Task: estimate the PBEsol result for Na3Ba2CaP2As (Amm2) (on the lattice of Na3Ba2CaP2Sb) (remark: without LO-TO splitting).
Answer: highest-frequency Γ mode without LO–TO splitting 210 1/cm

Task: estimate the PBEsol result for HgPb2Cl4 (C2/m) (on the lattice of HgPb2Br4) (remark: without LO-TO splitting).
Answer: highest-frequency Γ mode without LO–TO splitting 186 1/cm

Q: What does PBEsol give for the Ti-Mo-Pt-Cu compound TiMoPtCu (Pmmm, #47) (remark: without LO-TO splitting)?
A: The highest-frequency Γ mode without LO–TO splitting is 282 1/cm.

Task: estimate the PBEsol result for the Ir-Rh-Pt compound IrRhPt10 (I4/mmm, #139) (at 1.5 GPa) (remark: without LO-TO splitting).
Answer: highest-frequency Γ mode without LO–TO splitting 213 1/cm

Task: estimate the PBEsol result for the Ca-Zn compound Ca2Zn3 (Immm, #71) (remark: without LO-TO splitting).
Answer: highest-frequency Γ mode without LO–TO splitting 197 1/cm

Task: estimate the r2SCAN result for Sr2PtH4 (strontium platinum hydride) (I4/mmm, #139) ((001) in-plane biaxial strain of -1%) (remark: without LO-TO splitting).
Answer: highest-frequency Γ mode without LO–TO splitting 2062 1/cm

Q: What does PBEsol give for Cs2SeI4 (I4/mmm, #139) ((001) in-plane biaxial strain of -1.5%) (remark: without LO-TO splitting)?
A: The highest-frequency Γ mode without LO–TO splitting is 153 1/cm.

Task: estimate the r2SCAN+rVV10 result for NiWTe (P3m1) (remark: without LO-TO splitting).
Answer: highest-frequency Γ mode without LO–TO splitting 194 1/cm

Q: What does WC give for NaGaAs (sodium gallium arsenide) (C2/m, #12) ((001) in-plane biaxial strain of -3%) (remark: without LO-TO splitting)?
A: The highest-frequency Γ mode without LO–TO splitting is 278 1/cm.

Q: What does r2SCAN give for Ti2MoVN4 (titanium molybdenum vanadium nitride) (P3m1, #156) (remark: without LO-TO splitting)?
A: The highest-frequency Γ mode without LO–TO splitting is 620 1/cm.

Task: estimate the HSE03 result for Zr3GaC (Pm-3m) (remark: without LO-TO splitting).
Answer: highest-frequency Γ mode without LO–TO splitting 610 1/cm

Q: What does PBEsol give for the W-Pd compound WPd3 (P63/mmc, #194) (remark: without LO-TO splitting)?
A: The highest-frequency Γ mode without LO–TO splitting is 240 1/cm.

Q: What does r2SCAN give for SrPdAuSi2 (strontium palladium gold silicide) (I-4m2, #119) (remark: without LO-TO splitting)?
A: The highest-frequency Γ mode without LO–TO splitting is 340 1/cm.

Task: estimate the SevenNet-l3i5 (machine-learned potential) result for Mg3Al3Sb3SO2 (Cm, #8) (remark: doubtful: the cell's symmetry or starting geometry may have kept it from a lower structure; without LO-TO splitting).
Answer: highest-frequency Γ mode without LO–TO splitting 451 1/cm

Q: What does r2SCAN give for Y2CN2O2 (P63/mmc, #194) (uniaxial [0001] strain of +2.25%) (remark: without LO-TO splitting)?
A: The highest-frequency Γ mode without LO–TO splitting is 2214 1/cm.

Q: What does HSE06 give for A15-type V3Ge (uniaxially strained by -1.5% along [001], zero transverse strain) (remark: without LO-TO splitting)?
A: The highest-frequency Γ mode without LO–TO splitting is 305 1/cm.

Task: estimate the PBEsol result for RbVCl6 (C2/m) (remark: without LO-TO splitting).
Answer: highest-frequency Γ mode without LO–TO splitting 344 1/cm

Experimentally, unstrained AgCNS (C2/c) has a highest zone-centre phonon of 2150 cm⁻¹ (powder, Raman).
Task: estimate the PBEsol result for AgCNS (R3m, #160) (uniaxial [1-100] strain of +0.5%) (remark: without LO-TO splitting).
Answer: highest-frequency Γ mode without LO–TO splitting 2164 1/cm

Task: estimate the HSE06 result for LiInTe2 (lithium indium telluride) (P-3m1, #164) (remark: without LO-TO splitting).
Answer: highest-frequency Γ mode without LO–TO splitting 241 1/cm

Task: estimate the r2SCAN+D3(BJ)-ATM result for Cu2GaAlS4 (copper gallium aluminum sulfide) (I-42m, #121) (remark: without LO-TO splitting).
Answer: highest-frequency Γ mode without LO–TO splitting 453 1/cm

Q: What does r2SCAN give for BaZrP2 (R-3m) (remark: without LO-TO splitting)?
A: The highest-frequency Γ mode without LO–TO splitting is 314 1/cm.

Task: estimate the MACE-MPA-0 (machine-learned potential) result for MnCu2Al Heusler alloy (remark: without LO-TO splitting).
Answer: highest-frequency Γ mode without LO–TO splitting 269 1/cm

Q: What does PBEsol give for InSbS4 (I-4, #82) (remark: without LO-TO splitting)?
A: The highest-frequency Γ mode without LO–TO splitting is 362 1/cm.

Task: estimate the r2SCAN result for CsKLa2O4 (cesium potassium lanthanum oxide) (P-6m2, #187) (remark: without LO-TO splitting).
Answer: highest-frequency Γ mode without LO–TO splitting 437 1/cm